With RPBE, we obtain for TiTaCo₆ [P4/mmm, tetragonal] (+2.4% strain applied along the [100] axis) a computed band gap of 0.0 eV.

With GLLB-SC, we obtain for PBr₃ (phosphorus(III) bromide) [P6₃, hexagonal] ((0001) biaxial strain, ε = +1%) a computed band gap of 4.9 eV.

With PBE0@PBE, we obtain for ordered GaSe₀.₈₇₅S₀.₁₂₅ [P3m1, trigonal] a computed band gap of 2.2 eV.

Calculations on ordered MoS₁.₅Se₀.₅ [P3m1, trigonal] (-1% strain applied along the [0001] axis) with GW (G0W0 from PBE) (remark: doubtful) yield a computed band gap of 1.0 eV. When MoS1.5Se0.5 (alloy, P63/mmc) is measured, the optical gap is 1.79 eV (1 layer, photoluminescence).